First-principles data

* GaP (gallium(III) phosphide) in P-6m2: PET-OMAD-S (machine-learned potential) volume 17.1 Å3/atom [experiment: GaP (F-43m): volume 20.24 Å³/atom (diffraction)]
* Al2GaInN4 in R3m, -1.2% biaxial strain in the (0001) plane: PET-OMAD-S (machine-learned potential) volume 11.7 Å3/atom
* ZnAg2Sc in Fm-3m: TM volume 17.1 Å3/atom
* SeO2 (selenium(IV) oxide) in Aea2: rVV10 volume 15.9 Å3/atom [experiment: SeO2 (P42/mbc): volume 14.65 Å³/atom (173 K, diffraction)]
* GaPS2Se2 in C2: WC volume 23.8 Å3/atom
* CdHg3Te4 in I-42m: PET-OMat-S (machine-learned potential) volume 36.9 Å3/atom
* C5N4 in R3c, at 0.5 GPa: MACE-MPA-0+D3(BJ) (machine-learned potential) volume 17.8 Å3/atom
* V2MgS6 in C2/m, -1.5% biaxial strain in the (001) plane: r2SCAN volume 22.7 Å3/atom
* Ag2RuSc3 in P4/mmm: vdW-DF3-opt2 volume 18.4 Å3/atom
* SnZrAl6 in Amm2: GAM volume 17.3 Å3/atom
* Sn2S3Te in P3m1: BEEF-vdW (remark: doubtful: it relaxed to a cell whose proportions differ from the given one's by over 8%) volume 28.0 Å3/atom
* InFe2Ge in Fm-3m: LDA (remark: not the ground state; doubtful) volume 12.7 Å3/atom
* Ag5BiF8 in C2/m: SevenNet-0 (machine-learned potential) volume 17.6 Å3/atom
* Ga2HgS2Se2 in C2, at 2 GPa: PET-OMat-S (machine-learned potential) volume 24.1 Å3/atom
* β-zinc diphosphate in C2/m: PBEsol volume 10.8 Å3/atom [experiment: Zn2P2O7 (C2/c): volume 10.96 Å³/atom (diffraction)]
* RhNaRb2Br6 in P-3m1: PBEsol volume 32.5 Å3/atom
* Sc2InSb in R-3m: r2SCAN+rVV10 volume 25.3 Å3/atom
* Ba2HFCl2 in P-4m2: optPBE-vdW volume 23.7 Å3/atom
* HgZn2YMg in I-4m2: r2SCAN volume 20.3 Å3/atom
* α-arsenic tritelluride in C2/m, +1% biaxial strain in the (001) plane: r2SCAN+D3(BJ) volume 29.4 Å3/atom [experiment: unstrained As2Te3 (C2/m): volume 28.35 Å³/atom (300 K, diffraction)]
* TiNb3 in Fm-3m: r2SCAN-L volume 17.8 Å3/atom
* Ir4Ni2AlIn5 in I4/mmm: r2SCAN volume 15.7 Å3/atom
* MoZnSe4 in P2/c: PET-MAD-S 1.6 (machine-learned potential) volume 22.2 Å3/atom
* cubic lutetium dihydride: PET-OMat-S (machine-learned potential) volume 10.5 Å3/atom [experiment: volume 10.62 Å³/atom (diffraction)]
* NaSrBa2 in Cmmm: LDA volume 49.1 Å3/atom
* In3ZnRh4V4 in I4mm: optPBE-vdW volume 16.6 Å3/atom
* Tl3ClBr2 in Immm: r2SCAN volume 36.0 Å3/atom
* AlIrTi in P-62m: MACE-MPA-0 (machine-learned potential) volume 15.3 Å3/atom
* tetragonal TlInTe2 in I4/mcm, at 1.5 GPa: PBEsol volume 30.0 Å3/atom [experiment: TlInTe2 (I4/mcm) at ambient pressure: volume 32.28 Å³/atom (diffraction)]
* Sn3HgPb2Se6 in C2/m, -1% uniaxial strain along [010]: PET-MAD-S 1.6 (machine-learned potential) volume 28.4 Å3/atom
* HfIn4O8 in C2/m: SG4 volume 14.7 Å3/atom
* InLiAs in P-3m1: r2SCAN volume 22.8 Å3/atom